Simulation summary

InFeMn₆O₂ [#225] (-2.4% biaxial strain parallel to (001)) was studied in PBEsol, where its density of states N(E) averaged over approximately EF ± 0.2 eV equals 0.755 states/eV per atom, its spin polarization near the Fermi level equals -9.94 %, its largest local spin magnetic moment μ_spin equals 2.920 μ_B, its strain energy equals 8.167 meV atom⁻¹ and its average in-plane stress (tensile positive) equals -4.620 GPa. Within PBEsol, Pd₆FeMg [#123] (-1% biaxial strain parallel to (001)) is found to have a cell volume per atom of 14 Å³ per atom. Within HSE06, KBe2BO3F2 [R32] (started as C2) is found to have a calculated minimum direct energy gap of 8.201 eV. As measured, it has an optical gap of 8.43 eV (UV absorption edge). FeAg2Cu3Sn6 [P3m1] was studied in PET-OMat-S (machine-learned potential), where its B0 equals 64 GPa. Within HISS, IrBa₂O₆ [#225] (+1.5% biaxial strain parallel to (110)) (remark: doubtful: the cells may be in different spin or electronic states, so their differences needn't come from the stated change) is found to have a density of states N(E) averaged over approximately EF ± 0.2 eV of 0.388 states/eV per atom, a strain energy of -6.007 meV atom⁻¹ and an average in-plane stress (tensile positive) of 0.992 GPa. Within r2SCAN+D3(BJ), C₅H₆N₂O₄ [#2] (under 1.5 GPa pressure) is found to have a calculated minimum direct energy gap of 3.555 eV. AgMgCl₃ [#162] was studied in r²SCAN, where its cell volume per atom equals 23 Å³ per atom. SnNiAu₂ [#123] was studied in LDA, where its cell volume per atom equals 16 Å³ per atom. Within optPBE-vdW, BiScNa₂Se₂S₂ [#10] is found to have a cell volume per atom of 24 Å³ per atom. Within r²SCAN, AlInCaF₆ [#149] is found to have an enthalpy of formation of -3.5 eV per atom. Pb₆S₅ [#12] was studied in PBEsol, where its calculated bandgap energy equals 0.0 eV. Within PBEsol, LiBa₂O₂F [#166] is found to have a calculated minimum direct energy gap of 3.559 eV. GaNiHf₄N₂ [#187] was studied in r²SCAN, where its cell volume per atom equals 15 Å³ per atom. Within HSE06, Mg₂BeSeTe₂ [#44] (-1.2% biaxial strain parallel to (010)) is found to have a unit-cell parameter a of 4.116 Å, a lattice constant b of 13.02 Å, a unit-cell parameter c of 5.982 Å, a ρ_calc of 4.058 g/cc, a mean NN distance of 2.456 Å and a shortest Te–neighbor distance in the first coordination shell of 2.434 Å. Within HSE06, BiNiNO [#129] (under 6 GPa pressure) is found to have a density of states N(E) averaged over approximately EF ± 0.2 eV of 0.113 states/eV per atom. Within r²SCAN, RbCrS2O8 [P-3] is found to have a largest local spin magnetic moment μ_spin of 2.843 μ_B.